Computed values

compound; space group; system; method; remark; result; experiment
chromium nitride (CrN); I4/mmm, no. 139; biaxial ε_∥ = +1%, (001) plane; revPBE; -; highest spin moment of any atom 2.000 μB; unstrained CrN (phase not stated): ordered moment 2.36 μB (for Cr, 4.2 K, low-temperature distorted phase, neutron diffraction)
EuBaHfTiO6; F-43m, no. 216; biaxial ε_∥ = -3%, (001) plane; PBE; -; "highest spin moment of any atom 6.566 μB; strain energy per atom 29.91 meV/atom; average of the two in-plane principal stresses (tension taken as positive) -12.33 GPa"; -
La3FeWO9; P6_3, no. 173; -; PBE+U; -; highest spin moment of any atom 4.240 μB; -
Ag5BiMnO6; P-31c, no. 163; -; r2SCAN; -; highest spin moment of any atom 3.070 μB; -
Sc2BiFeO6; Cm, no. 8; -; B3LYP; -; highest spin moment of any atom 4.035 μB; -
cadmium chromium selenide spinel; -; -2% [111] uniaxial strain; WC; -; highest spin moment of any atom 3.232 μB; -
Mo4GaSe8; F-43m; -0.8% biaxial strain in the (001) plane; LDA; doubtful: the smearing may have much effect on the result; highest spin moment of any atom 0.000 μB; -
Mg3MnZn2O6; P3m1, no. 156; ordering with P3m1 symmetry, 12% of pairs unlike; HSE06; -; highest spin moment of any atom 4.019 μB; -
CaCr2F8; I422, no. 97; -; r2SCAN; -; highest spin moment of any atom 2.910 μB; -
SrMn2Nb2O9; Cmc2_1, no. 36; -; r2SCAN; -; highest spin moment of any atom 3.800 μB; -
NaMnS2O8; P321; -; r2SCAN; -; highest spin moment of any atom 4.120 μB; -
Sr2NiWO6; I4/m; -; PBE; not the ground state; highest spin moment of any atom 1.583 μB; ordered moment 1.9 μB (tetragonal B-site ordered double perovskite, for Ni, 1.5 K, neutron powder diffraction)
LuGdO3; P3m1, no. 156; lattice parameters set to LaGdO3 values; HSE03; -; highest spin moment of any atom 6.849 μB; -
Mn2ZrTiO6; R3, no. 146; biaxial ε_∥ = -1.5%, (0001) plane; LAK; -; highest spin moment of any atom 4.406 μB; -
K4CdNi3F12; R-3m, no. 166; -; r2SCAN; -; highest spin moment of any atom 1.750 μB; -
Na2CeYSe4; C2/m, no. 12; -; r2SCAN; -; highest spin moment of any atom 0.991 μB; -